Calculated properties

When cristobalite-type BPO4 (I-4) is calculated with r2SCAN+rVV10, the volume is 10.3 Å³ per atom. In the lab, BPO4 (I-4) shows a volume of 10.38 Å³/atom (diffraction).
When orthorhombic PbNbTa₃B₄ (#71) is calculated with r²SCAN, the volume is 13.4 Å³ per atom.
When orthorhombic AgYBaTe₃ (#63) is calculated with r2SCAN+rVV10, the volume is 32.0 Å³ per atom. As measured, AgYBaTe3 (Cmcm) has a volume of 31.42 Å³/atom (diffraction).
We ran r²SCAN on hexagonal Ga₄Zn₃N₆ (#186) and found that its volume is 11.5 Å³ per atom.
We ran r2SCAN+rVV10 on orthorhombic HfCuCsTeS₂ (#63) and found that its volume is 27.2 Å³ per atom.
When orthorhombic ZrNiTe₂ (#53) is calculated with r²SCAN, the volume is 25.9 Å³ per atom.
When triclinic LiNaS₃ (#2) is calculated with r²SCAN, the volume is 21.5 Å³ per atom.
When monoclinic WMgNaN₃ (#12) is calculated with r²SCAN, the volume is 13.1 Å³ per atom.